formula, symmetry, case, functional, remark, result, experimental value
sodium lithium oxide NaLi7O4, P-43m, -, DFT-PBE, -, mean electron effective mass 0.62 electron masses, -
fluorite-type PtGa2, -, +1.6% biaxial strain in the (001) plane, DFT (LDA), -, "density of states within about 0.2 eV of the Fermi level 0.383 states/eV per atom; mean Fermi velocity 10.45 10⁵ m/s; energy relative to the unstrained cell 2.245 meV/atom; mean in-plane stress, positive in tension 1.543 GPa", -
Al3P3N8, P-6, at 15 GPa, DFT (LDA), -, volume 9.9 Å³ per atom, -
intermetallic Mo2Ni, Fm-3m, -, MACE-MPA-0 (machine-learned potential), without LO-TO splitting, highest zone-center phonon frequency 136 cm⁻¹, -
strontium hafnium zirconium oxide Sr2HfZrO6, Amm2, -, SevenNet-l3i5 (machine-learned potential), -, volume 14.5 Å³ per atom, -
SnSiO4, C2221, -, DFT-PBE, -, mean electron effective mass 0.58 electron masses, -
Cd10SSe9, Cm, -, HSE06@PBE, -, calculated smallest direct gap 1.420 eV, -
magnesium zinc oxide MgZn4O5, Cm, -3.6% biaxial strain in the (100) plane, DFT (LDA), -, calculated band gap 1.15 eV, "Mg0.2Zn0.8O (wurtzite, P63mc): band gap 3.58 eV (film, 300 K, UV-Vis transmittance and reflectance)"
tin bismuth tantalum oxide Sn2BiTaO6, Amm2, -, AM05, -, calculated smallest direct gap 2.177 eV, -
lead bismuth selenide Pb7Bi4Se13, C2/m, +0.5% uniaxial strain along [100], DFT-PBEsol, -, longest distance from Se to its first shell of neighbours 3.595 Å; mean transverse strain -0.186 %, -
MoTiS4, P-4m2, -, DFT-PBEsol, -, formation energy -0.64 eV per atom, -
intermetallic TiMoCr2, Fm-3m, -, DFT-r2SCAN, -, calculated band gap 0.00 eV, -